First-principles data

Crystal & Space group & System & Method & Remark & Result & measured \\
\hline
Au$_{3}$Ag$_{3}$Sn$_{2}$ & No. 25 & - & MACE-MPA-0 (machine-learned potential) & - & bulk modulus 76 GPa & - \\
zinc-blende BP & No. 216 & - & AM05 & - & volume 11.8 Å³ per atom & volume = 11.68 Å³/atom (diffraction) \\
MnFeNi6 & P4/mmm & +0.5% biaxial strain in the (100) plane & PBEsol & - & volume 10.8 Å³ per atom & - \\
Co5Pt2Cu & P3m1 & +1% biaxial strain in the (0001) plane & EAM (force field) & - & energy relative to the unstrained cell 2.107 meV/atom; mean in-plane stress, positive in tension 2.785 GPa & - \\
SnOS & No. 198 & - & PET-MAD-S 1.6 (machine-learned potential) & - & volume 15.7 Å³ per atom & - \\
Ta & No. 225 & - & LDA & - & volume 17.7 Å³ per atom & Ta (P-421m): volume = 18.34 Å³/atom (diffraction) \\
CdSnO$_{2}$ & No. 129 & - & rev-vdW-DF2 & doubtful & lattice constant c 8.011 Å & - \\
B4SbP3 & P-43m & - & PBEsol & - & volume 12.9 Å³ per atom & - \\
CoCu & No. 227 & - & PBE & - & density of states within about 0.4 eV of the Fermi level 0.918 states/eV per atom; spin polarisation near the Fermi level -64.64 %; largest spin moment on one atom 1.615 μB & - \\
MgCdNiO$_{3}$ & No. 63 & - & PBEsol & - & computed band gap 0.00 eV & - \\
TiTaNbN3 & Imm2 & - & WC & - & density of states within about 0.2 eV of the Fermi level 0.404 states/eV per atom & - \\
HfTiO4 & P21/m & at 1.5 GPa & PET-MAD-S 1.6+D3(BJ) (machine-learned potential) & - & volume 10.5 Å³ per atom & - \\